Calculated properties

## TaNb₃S₈ in P2/m, monoclinic
MACE-MPA-0 (machine-learned potential) results
remark: doubtful: it relaxed to a cell whose proportions differ from the given one's by over 8%
volume: 20.4 Å³ per atom

## InGaO₃ in R3c, rhombohedral, +0.8% isotropic strain within the (112̄0) plane
GGA-PBEsol results
volume: 11.2 Å³ per atom
measured: unstrained InGaO3 (P63/mmc): volume 11.42 Å³/atom (diffraction)

## SrHfFe₂Ga₁₀ in Pmmm, orthorhombic
MACE-MPA-0 (machine-learned potential) results
volume: 17.5 Å³ per atom

## Ti₂CdPb in Pmmm, orthorhombic
WC results
volume: 19.2 Å³ per atom

## MgSiO₃ in R3c, rhombohedral, -1.6% uniaxial deformation along [11̄00]
GGA-PBEsol results
volume: 8.4 Å³ per atom
measured: unstrained MgSiO3 (Pbca): volume 10.41 Å³/atom (diffraction)

## GaAl₂InO₆ in R3, rhombohedral
r2SCAN meta-GGA results
volume: 9.8 Å³ per atom

## SiGe in Pm, monoclinic, +1.6% uniaxial deformation along [010]
GFN1-xTB (tight binding) results
volume: 23.3 Å³ per atom

## Mg₂TiGeO₆ in R3, rhombohedral, +0.5% uniaxial deformation along [0001]
DFT-LDA results
volume: 9.7 Å³ per atom

## HfNb₃O₈ in Immm, orthorhombic, -2% isotropic strain within the (001) plane
GGA-PBE results
volume: 11.8 Å³ per atom

## MoNbCN in P4/mmm, tetragonal
GGA-PBE results
volume: 10.6 Å³ per atom

## ZrTi₂N₃ in Immm, orthorhombic
GGA-PBE results
volume: 10.5 Å³ per atom

## Co₅PdNi₄ in P3m1, trigonal
EAM (force field) results
volume: 11.5 Å³ per atom